Computed values

With PBEsol+D3(BJ)+SOC, we obtain for Sr2Al3Sn in R-3m, no. 166 a near-Fermi-level density of states (DOS, window half-width ≈ 0.2 eV) of 0.450 states/eV per atom.
Calculations on Ba2YS3 in P-3m1, no. 164 with r²SCAN yield a near-Fermi-level density of states (DOS, window half-width ≈ 0.2 eV) of 0.294 states/eV per atom, a free-carrier plasma energy averaged over all directions of 3.046 eV, an unscreened plasma energy in the basal plane of 3.530 eV, an intraband plasma frequency ωp (E ∥ c) of 1.705 eV, a directionally averaged resistivity–mean free path product of 32.42 10⁻¹⁶ Ω m² and a basal-plane ρλ of 24.40 10⁻¹⁶ Ω m².
With HSE12s, we obtain for Ta2V3 in Fmmm, no. 69 (12 GPa) a near-Fermi-level density of states (DOS, window half-width ≈ 0.2 eV) of 0.923 states/eV per atom.
Calculations on SrAg4In in F-43m with rev-vdW-DF2 yield a near-Fermi-level density of states (DOS, window half-width ≈ 0.2 eV) of 0.459 states/eV per atom.
Calculations on AuCu in I41/amd, no. 141 with GGA-PBEsol yield a near-Fermi-level density of states (DOS, window half-width ≈ 0.2 eV) of 0.286 states/eV per atom, a mean Fermi speed of 11.17 10⁵ m/s, a free-carrier plasma energy averaged over all directions of 8.045 eV, an unscreened plasma energy in the basal plane of 7.737 eV, an intraband plasma frequency ωp (E ∥ c) of 8.628 eV and a directionally averaged resistivity–mean free path product of 8.514 10⁻¹⁶ Ω m².
Calculations on SrCdSi in I-4m2 (on the lattice of SrAgSi) with HSE12s yield a near-Fermi-level density of states (DOS, window half-width ≈ 0.2 eV) of 0.390 states/eV per atom.
As measured, Sr2FeWO6 (P21/c) has an ordered moment of 3.86 μB (for Fe, 10 K, neutron powder diffraction). With AM05, we obtain for Sr2FeWO6 in Fm-3m a near-Fermi-level density of states (DOS, window half-width ≈ 0.2 eV) of 0.201 states/eV per atom, a spin polarization near EF of -100 % and a maximum local spin moment of 3.657 μB.
Calculations on CaScCu2Pb2 in P-3m1, no. 164 (+1% equibiaxial strain in (0001)) with HSE yield a near-Fermi-level density of states (DOS, window half-width ≈ 0.2 eV) of 0.339 states/eV per atom and an average in-plane normal stress (+ tensile, − compressive) of 1.498 GPa.
With r²SCAN, we obtain for SrZn2 in P4/nmm, no. 129 a near-Fermi-level density of states (DOS, window half-width ≈ 0.2 eV) of 0.657 states/eV per atom, a free-carrier plasma energy averaged over all directions of 4.553 eV, an unscreened plasma energy in the basal plane of 5.313 eV, an intraband plasma frequency ωp (E ∥ c) of 2.397 eV, a directionally averaged resistivity–mean free path product of 14.06 10⁻¹⁶ Ω m² and a basal-plane ρλ of 10.35 10⁻¹⁶ Ω m².
Calculations on SnSi3CGe3 in R3m, no. 160 with GGA-PBEsol yield a near-Fermi-level density of states (DOS, window half-width ≈ 0.2 eV) of 0.043 states/eV per atom.
Calculations on In3GaNAs3 in P3m1, no. 156 with HSE yield a near-Fermi-level density of states (DOS, window half-width ≈ 0.2 eV) of 0.057 states/eV per atom.
Calculations on CuSnAsTe in R3m with DFT-LDA yield a near-Fermi-level density of states (DOS, window half-width ≈ 0.2 eV) of 0.200 states/eV per atom and a mean Fermi speed of 4.964 10⁵ m/s.
With r²SCAN, we obtain for PdNi2Al in P4/mmm, no. 123 (-1.5% strain along the [001] axis, no transverse cell relaxation) a near-Fermi-level density of states (DOS, window half-width ≈ 0.2 eV) of 0.594 states/eV per atom, a mean Fermi speed of 3.331 10⁵ m/s, a spin polarization near EF of -64.40 %, a maximum local spin moment of 0.438 μB, a strain energy Es of 2.306 meV atom⁻¹ and a stress along the uniaxial loading direction (positive for tension) of -4.140 GPa.
Calculations on Si4GeSn3 in P-43m, no. 215 with GGA-PBEsol yield a near-Fermi-level density of states (DOS, window half-width ≈ 0.2 eV) of 0.024 states/eV per atom, a modulus of rigidity (Hill average) of 40.71 GPa, a VRH Young's modulus of 101.1 GPa, an elastic stiffness constant C11 of 104.7 GPa, an elastic stiffness constant C12 of 45.39 GPa and an elastic stiffness constant C44 of 50.33 GPa.
With r²SCAN, we obtain for TaVSi4 in Cm a near-Fermi-level density of states (DOS, window half-width ≈ 0.2 eV) of 0.545 states/eV per atom, a free-carrier plasma energy averaged over all directions of 4.087 eV and a directionally averaged resistivity–mean free path product of 13.48 10⁻¹⁶ Ω m².
Calculations on Sc2Si3 in Fdd2, no. 43 with r²SCAN yield a near-Fermi-level density of states (DOS, window half-width ≈ 0.2 eV) of 0.353 states/eV per atom.